DFT results

With PBEsol, we obtain for AgCrSe2 [R3m] (spins alternating (0001) planes) an average volume per atom of 20.2 Å^3/atom. In experiments on AgCrSe2 (R3m), the volume is 20.74 Å³/atom (300 K, diffraction).